Within rVV10, Hf₂VS₃Se₃ [No. 1] is found to have a unit cell dimension a of 3.621 Å, a lattice parameter b of 5.947 Å and a unit-cell parameter c of 9.609 Å. Ag2Ga3Al6 [R-3m] was studied in r2SCAN, where its unit cell dimension a equals 2.928 Å and its unit-cell parameter c equals 73.23 Å. Within PBEsol, BaMg2AgGa [I4mm] is found to have a unit cell dimension a of 4.659 Å, a unit-cell parameter c of 11.72 Å, a mass per unit volume of 4.745 g/cc, a mean NN distance of 2.886 Å and a minimum atomic pair distance r_min of 2.640 Å. Within r2SCAN, Ba-site K (site 2 of 2) in Ba₄CoTaO₈ [No. 65] (1 in 12) is found to have a unit cell dimension a of 5.812 Å, a lattice parameter b of 13.08 Å, a unit-cell parameter c of 5.793 Å, a doped-site bond distance d_avg, averaged over the 9 nearest neighbours of 2.870 Å and a relative change in volume per atom of -0.833 %. ZrNiZn₃ [No. 11] was studied in r2SCAN, where its unit cell dimension a equals 5.960 Å, its lattice parameter b equals 3.997 Å, its unit-cell parameter c equals 6.433 Å, its mass per unit volume equals 7.743 g/cc, its mean NN distance equals 2.501 Å and its conventional unit-cell parameter β equals 104.4 deg. Mg-site Bi in normal spinel magnesium aluminate (1 in 8) was studied in r2SCAN, where its unit cell dimension a equals 8.176 Å, its doped-site bond distance d_avg, averaged over the 4 nearest neighbours equals 2.208 Å and its relative change in volume per atom equals 3.451 %. Within r2SCAN, CdGa₂SnO₆ [No. 15] is found to have a unit cell dimension a of 10.79 Å, a lattice parameter b of 9.237 Å and a unit-cell parameter c of 5.974 Å. Po-site Sb in Cs₂PoCl₂Br₄ [No. 139] (1 in 4) was studied in HSE06, where its unit cell dimension a equals 7.873 Å, its unit-cell parameter c equals 11.17 Å, its doped-site bond distance d_avg, averaged over the 6 nearest neighbours equals 2.629 Å and its relative change in volume per atom equals -0.827 %. Te-site Bi (site 1 of 2) in titanium ditelluride (TiTe₂) [No. 186] (1 in 16) was studied in r²SCAN+D3(BJ), where its unit cell dimension a equals 3.769 Å, its unit-cell parameter c equals 13.37 Å, its doped-site bond distance d_avg, averaged over the 3 nearest neighbours equals 2.901 Å and its relative change in volume per atom equals -0.267 %. Within r2SCAN, Sc₃NiGa₃Si₂ [No. 157] is found to have a unit cell dimension a of 6.526 Å and a unit-cell parameter c of 3.951 Å. Within PBEsol, ZrVSe₄ [No. 4] is found to have a unit cell dimension a of 5.563 Å, a lattice parameter b of 6.539 Å, a unit-cell parameter c of 6.559 Å, a mass per unit volume of 6.393 g/cc, a mean NN distance of 2.545 Å and a conventional unit-cell parameter β of 94.19 deg. Within r2SCAN, Ti₆NiBi₂ [No. 157] is found to have a unit cell dimension a of 7.341 Å and a unit-cell parameter c of 3.524 Å. Within PBEsol, LiTl₄F₅ [No. 1] is found to have a unit cell dimension a of 9.519 Å, a lattice parameter b of 9.520 Å and a unit-cell parameter c of 8.929 Å. Within r²SCAN+rVV10, Sn-site Pb in ordered Sn₀.₂₅Ge₀.₇₅Se₀.₂₅Te₀.₇₅ [No. 6] (1 in 4) is found to have a unit cell dimension a of 4.750 Å, a lattice parameter b of 4.107 Å, a unit-cell parameter c of 11.55 Å, a doped-site bond distance d_avg, averaged over the 3 nearest neighbours of 3.067 Å and a relative change in volume per atom of 0.222 %. Within PBEsol, VAu2 [Cmcm] (remark: doubtful) is found to have a unit cell dimension a of 8.514 Å. As measured, it has a = 8.482, b = 4.81, c = 4.684 Å (diffraction, on the paper's own axes). Within HSE06, Ga3B4P7 [I-4m2] is found to have a unit cell dimension a of 3.438 Å and a unit-cell parameter c of 35.52 Å.